DFT results

[PBEsol] cubic Li₄H₃I (space group Pm3̄m) (remark: doubtful: the cell and its end members may not have kept one structure): mixing energy relative to LiH and LiI in the Fm3̄m structure = 336.8 meV per atom
[EAM (force field)] hexagonal close-packed rhenium, +1.2% equibiaxial strain in (0001): volume = 14.9 Å³ per atom; vs measured: unstrained Re (P63/mmc): volume 14.71 Å³/atom (diffraction)
[AM05] zinc(II) selenide: volume = 22.4 Å³ per atom; vs measured: volume 22.55 Å³/atom (diffraction)
[PBE] CaF2 (space group Fm-3m), -1.5% biaxial strain in the (001) plane: harmonic mean of the directional hole effective masses = 1.975 m_0, E_strain = 3.533 meV per atom, mean in-plane stress (negative in compression) = -2.728 GPa
[PBEsol] cubic AgAl₃ (space group Pm3̄m), with the lattice vectors of CuAl₃: mean nearest-neighbor separation = 2.754 Å, average Ag-site bond length (12 nearest neighbors) = 2.754 Å
[PET-OMAD-S (machine-learned potential)] HfZr3C4 (space group Pm-3m): isotropic shear modulus μ (Hill approximation) = 143.1 GPa, Hill Young's modulus E_H = 354.5 GPa, maximum zone-centre phonon frequency ω_max of the modelled cell = 544.6 cm⁻¹, mixing energy relative to ZrC and HfC in the Fm3̄m structure = 3.132 meV per atom, ν (Hill average) = 0.238, longitudinal sound velocity v_l (polycrystalline) = 7.113 km s⁻¹
[SevenNet-l3i5 (machine-learned potential)] tetragonal HfTi₂C₃ (space group I4/mmm): volume = 11.1 Å³ per atom
[PBE0@PBE] B1 rubidium chloride: calculated band gap = 7.11 eV; vs measured: band gap 8.2 eV (NaCl type)
[AM05] α-ditantalum carbide (space group P3̄m1): volume = 13.5 Å³ per atom; vs measured: volume 13.77 Å³/atom (293 K, diffraction)
[r2SCAN] AlB2-type NbB2 (space group P6/mmm), +0.5% uniaxial strain along [0001]: bulk resistivity at room temperature = 10.0 μΩ cm; vs measured: unstrained NbB2 (P6/mmm): resistivity 12 μΩ cm (295 K, handbook value)
[PBE] cubic LaGa₆ (space group Pm3̄m): calculated band gap = 0.00 eV
[PBEsol] hexagonal Au₂PdSn (space group P6̄m2): min. optical phonon freq. at Γ (imag. as negative) = 87.49 cm⁻¹